* ScGa3N4 (Cm): HSE06 theoretical least direct gap 3.46 eV, theoretical band gap with spin-orbit coupling 3.40 eV, density 5.31 g/cm³, energy above competing phases 133 meV/atom
* Sb2Se2S (#166): HSE06 theoretical least direct gap 0.17 eV; vs lab value: Sb2Se2S (alloy, Pnma): band gap = 1.25 eV (nanostructure, optical absorption)
* InSeBr (#14): HSE06 theoretical least direct gap 2.66 eV
* Ba2HfO4 (#139): PBE0 theoretical least direct gap 5.80 eV, density 7.36 g/cm³, energy above competing phases -10 meV/atom
* GeS2 (#137): HSE06 theoretical least direct gap 2.46 eV
* SnS (#36): HSE06 theoretical least direct gap 1.58 eV; vs lab value: SnS (alpha-SnS, orthorhombic Pnma): smallest direct gap = 1.39 eV (single crystal, 27 K, spectroscopic ellipsometry)
* ordered Ge0.75Si0.25 (#115): HSE06 theoretical least direct gap 1.18 eV, theoretical band gap with spin-orbit coupling 0.83 eV
* ordered Bi2Te2.5S0.5 (#166): HSE06+D3 theoretical least direct gap 0.48 eV, density 8.10 g/cm³, energy above competing phases 1 meV/atom
* Cu2MgSiSeS3 (Cm): HSE06 theoretical least direct gap 2.69 eV
* RhSbTe (#198): HSE06 theoretical least direct gap 1.00 eV
* AgBSeS (#9): HSE06 theoretical least direct gap 2.67 eV, theoretical band gap with spin-orbit coupling 2.65 eV
* ordered Mg0.75Cd0.25S (#215): HSEsol theoretical least direct gap 3.73 eV, theoretical band gap with spin-orbit coupling 3.70 eV, density 2.85 g/cm³, energy above competing phases 47 meV/atom
* Ca2Al2Se5 (#164): HSE06 theoretical least direct gap 1.69 eV
* SrZnOSe (#186): HSE06 theoretical least direct gap 3.26 eV
* ZrSnO4 (P2/c): HSE06 theoretical least direct gap 5.46 eV
* CsErSe2 (#166): HSE06 (remark: 4f levels left out) theoretical least direct gap 3.37 eV, theoretical band gap with spin-orbit coupling 2.42 eV